NbTaK$_{6}$O$_{16}$ (space group C2, No. 5), (001) plane strained biaxially by -2% by HSE06@PBE → calculated smallest direct gap 5.350 eV
ZnHgSTe (space group R3m, No. 160) by HSEsol → calculated smallest direct gap 0.559 eV
Zn$_{2}$SeTe (space group P$\bar{4}$m2, No. 115), under uniaxial strain of -1% in the [110] direction by PBEsol+D3(BJ)+SOC → calculated smallest direct gap 0.500 eV [measured: unstrained ZnSe0.5Te0.5 (alloy, F-43m): band gap 2.12 eV]
TlGeBrI$_{2}$ (space group Cm, No. 8), cell parameters taken from CsGeBrI$_{2}$ by GW (G₀W₀@PBE) → calculated smallest direct gap 1.373 eV
InSc3O6 (space group R3) by DFT (r2SCAN) → calculated smallest direct gap 4.625 eV
zinc blende magnesium telluride by PBE0@PBE → calculated smallest direct gap 4.044 eV [measured: band gap 3.4 eV (zincblende, direct, low temperature)]
MnPS3 (space group C2/m), +1% biaxial strain in the (001) plane by HSE03 → calculated smallest direct gap 2.622 eV, largest local spin magnetic moment μ$_{spin}$ 4.462 Bohr magnetons [measured: unstrained MnPS3 (monoclinic layered, antiferromagnetic, C2/m): ordered moment 4.43 μB (for Mn, neutron powder diffraction); unstrained MnPS3 (C2/m): band gap 3.0 eV]
GaScN$_{2}$ (space group R3m, No. 160), under 1.5 GPa by DFT (PBE) → calculated smallest direct gap 2.405 eV